With DFT (LDA), we obtain for ordered Ge1.5Si1.5N4 (#5) a volume of 10 Å3/atom.
With MACE-MPA-0 (machine-learned potential), we obtain for SnCdLi2 (#225) a volume of 19 Å3/atom.
Calculations on an atomically thin sheet of PtHfS4 (#10) (1L) with optB88-vdW (remark: doubtful: the cell's symmetry or starting geometry may have kept it from a lower structure) yield a harmonic average of the effective mass of holes over crystal directions of 0.670 m_0.
Calculations on a slab model of the (11-20) surface of WHfC (thickness ≈ 8 Å, Ta substituted for the outermost Hf) with DFT-PBE yield a work function of 3.8 eV.
With DFT (r2SCAN), we obtain for NiFe2Ir (#123) a maximum site-projected spin moment of 3.141 Bohr magnetons.
With DFT-PBEsol, we obtain for hafnon (HfSiO4) (remark: doubtful) a lattice parameter along the a axis of 6.562 Å. Experimentally, HfSiO4 (I41/amd) has a = 6.569, c = 5.967 Å (zircon).
With HSEsol, we obtain for an atomically thin sheet of Sb2Se3 (#62) (N = 2 layers) an ionization energy of 5.4 eV. Experimentally, Sb2Se3 (orthorhombic, Pbnm setting, Pnma) has an ionisation energy of 5.13 eV ((100) face, XPS valence band edge and secondary electron cut-off).
Calculations on the (110) surface of Al2AgNiRu (#107) (4.2 Å slab) with DFT-PBEsol yield an electronic density of states near the Fermi level (within about 0.2 eV) of 0.837 states/eV per atom.
Calculations on the (110) surface of Rh2WTi (#123) (5.9 Å slab) with rev-vdW-DF2 (remark: doubtful: it includes the strain energy of another functional's geometry) yield a surface formation energy of 2.8 J/m2.
Calculations on H2CoO2 (#12) with HSEsol (remark: doubtful) yield a calculated largest gap near E_F of 3.629 eV.
With DFT (LDA), we obtain for the (010) surface of InGaSb2 (Cm) (5.7 Å film) an electronic density of states near the Fermi level (within about 0.2 eV) of 0.393 states/eV per atom.
Calculations on an atomically thin sheet of WSSe (#164) (N = 2 layers) with PBE+D3(BJ) yield a CBM depth below vacuum of 4.3 eV.
With DFT-PBE, we obtain for the (11-20) surface of In3NAsSb (#156) (6.3 Å slab) an average distance from each atom to its closest neighbor of 2.454 Å, a slab thickness between the outermost nuclei of 5.317 Å and a closest atom–atom distance of 2.111 Å.
With DFT-PBEsol, we obtain for a slab model of the (111) surface of Pd (thickness ≈ 9 Å, Ag substituted for the outermost Pd) an average distance from each atom to its closest neighbor of 2.738 Å, an out-of-plane distance between the outermost atoms of 6.920 Å and a substituent–host NN distance in the slab of 2.803 Å.
Calculations on the (11-20) surface of ordered Cs0.5K0.5Br (#166) (5.0 Å slab) with HSE06@PBE yield a calculated direct band gap of 5.167 eV.
With DFT (r2SCAN), we obtain for the (11-20) surface of GaInS3 (#161) (12.7 Å slab) (remark: doubtful: the cells may differ in a second way, such as a distortion that only some of them made, so their differences needn't come from the stated change) an ionization energy of 6.9 eV.